[PET-OMat-S (machine-learned potential)] rhombohedral Ta3Mo2 (R-3m): average volume per atom = 17.1 Å³/atom
[HSE06] monoclinic InGe2 (C2/m): average volume per atom = 21.3 Å³/atom
[MS0] triclinic Cs3GaF6 (P-1): calculated energy band gap = 6.94 eV
[HSE06] Mg2STe (P3m1): calculated direct gap E_g,dir = 2.377 eV
[HSE06] hexagonal BaAu2 (P6/mmm): lowest q = 0 optical phonon frequency ν_opt (minus sign if imaginary) = 47.73 1/cm
[r2SCAN] D1a WNi4, -2.4% uniaxial strain along [110] (remark: without LO-TO splitting): highest-frequency Γ mode without LO–TO splitting = 280 1/cm
[MACE-MPA-0 (machine-learned potential)] orthorhombic MoCo (Pmma) (remark: without LO-TO splitting): highest-frequency Γ mode without LO–TO splitting = 208 1/cm
[HSE06] rhombohedral BaSrS2O8 (R-3), at 10 GPa (remark: without LO-TO splitting): highest-frequency Γ mode without LO–TO splitting = 1221 1/cm
[PET-OMat-S (machine-learned potential)] CaMg2Au3 (P4/mmm): lowest q = 0 optical phonon frequency ν_opt (minus sign if imaginary) = 49.82 1/cm
[HSE06] InGa5Sb6 (P3m1): conduction-band effective mass = 0.04 m_e
[SOGGA] tetragonal CsKIn2Pb2 (P4mm), +2.25% shear strain between [100] and [001]: E(ε) − E(0) = 0.322 meV per atom, shear component of the stress tensor = 0.123 GPa
[PBEsol] monoclinic Mg2Cd2HgSeTe4 (Cm), -1% biaxial strain in the (010) plane: average volume per atom = 32.2 Å³/atom
[HSE06+D3(BJ)] rhombohedral BiScO3 (R-3): average volume per atom = 13.2 Å³/atom; vs observed: BiScO3 (C2): volume = 13.73 Å³/atom (diffraction)
[AM05] CsBeBr3 (C2/m): conduction-band effective mass = 0.34 m_e
[HSE06] orthorhombic CuCd (Pnma), on the lattice of PdCd: average DOS within approximately ±0.2 eV of the Fermi level = 0.252 states/eV per atom
[SCAN+rVV10] Ga4NAs2P (P3m1): heat of formation = -0.21 eV per atom
[PBEsol] LiTiRhGe (F-43m) (remark: without LO-TO splitting): highest-frequency Γ mode without LO–TO splitting = 440 1/cm
[PBEsol] orthorhombic CuAlSiO4 (Imma) (remark: doubtful: the gap is so narrow that the bands may be crossed or inverted): calculated energy band gap = 0.14 eV
[r2SCAN] hexagonal La2Ni3Ge (P-6m2), +0.5% biaxial strain in the (0001) plane: out-of-plane strain ε_⊥ for the (0001) orientation = -0.510 %
[r²SCAN+D3(BJ)] triclinic TiBr2Cl (P1): maximum site-projected spin moment = 0.860 Bohr magnetons
[LDA] hexagonal Sc2SbS (P-6m2): heat of formation = -1.53 eV per atom
[PBEsol] trigonal Be2CdZnO4 (P3m1) (remark: without LO-TO splitting): highest-frequency Γ mode without LO–TO splitting = 942 1/cm
[HSE06] hexagonal Ti3MoN4 (P-6m2), on the lattice of W3MoN4: calculated energy band gap = 0.00 eV
[PET-OMAD-S (machine-learned potential)] Bi4As2Se3S (Cm): average volume per atom = 26.2 Å³/atom
[HSE06] triclinic Cu2CdSnS2TeSe (P1): average volume per atom = 24.4 Å³/atom
[PBEsol] tetragonal AgHg2TlTe4 (I-42m): lowest q = 0 optical phonon frequency ν_opt (minus sign if imaginary) = 23.82 1/cm, lattice thermal conductivity (κ_xx + κ_yy + κ_zz)/3 at 300 K = 1.563 W m-1 K-1, κ_L perpendicular to c at 300 K = 1.590 W m-1 K-1, κ_L along the c axis at 300 K = 1.507 W m-1 K-1, average lattice thermal conductivity of the isotopically pure crystal at 300 K = 1.567 W m-1 K-1
[HSE12s] SrTiPt (P4/nmm): average volume per atom = 25.3 Å³/atom
[HSE06] trigonal In2AlP2As (P-3m1): average volume per atom = 19.7 Å³/atom
[HSE06] trigonal PtZrSe3Te (P3m1): calculated energy band gap = 0.00 eV
[PBEsol] CsRbK2S2 (P4mm): B_0 = 18 GPa
[PBEsol] SrCuSeF (P4/nmm), +2% uniaxial strain along [110], other dimensions held (remark: without LO-TO splitting): highest-frequency Γ mode without LO–TO splitting = 298 1/cm
[MACE-MPA-0+D3(BJ) (machine-learned potential)] trigonal CaBiAsO6 (P312), -0.5% biaxial strain in the (11-20) plane: E(ε) − E(0) = 0.349 meV per atom, mean in-plane stress σ_∥ (positive = tensile) = -0.854 GPa